First-principles data

Task: estimate the WC result for ordered Sn0.25Ge1.75Pb (P3m1, #156).
Answer: volume per atom 30.2 Å^3/atom

Task: estimate the optB88-vdW result for NaCaP (P-62m, #189).
Answer: volume per atom 22.7 Å^3/atom

Task: estimate the r2SCAN meta-GGA result for Pb5SnS5Se (P3m1, #156) (+1.2% biaxial strain in the (0001) plane).
Answer: volume per atom 27.1 Å^3/atom

Task: estimate the MACE-MPA-0 (machine-learned potential) result for ordered Ge0.8Si0.2 (I4/mmm, #139).
Answer: volume per atom 19.1 Å^3/atom

Q: What does SCAN give for VRh3 (Pm-3m, #221) (+1.2% uniaxial strain along [001])?
A: The volume per atom is 13.3 Å^3/atom.
In experiments on unstrained VRh3 (Pm-3m), the volume is 13.66 Å³/atom (diffraction).

Task: estimate the TPSS result for chalcopyrite BeSiN2 (I-42d).
Answer: volume per atom 8.4 Å^3/atom
Experimentally, BeSiN2 (Pna21) has a volume of 8.36 Å³/atom (diffraction).

Task: estimate the HSE06 hybrid DFT result for Ga4Al2N4SbP (Cm, #8).
Answer: volume per atom 14.6 Å^3/atom

Q: What does EAM (force field) give for MoPt2-type WPt2 (+1% biaxial strain in the (001) plane)?
A: The volume per atom is 16.2 Å^3/atom.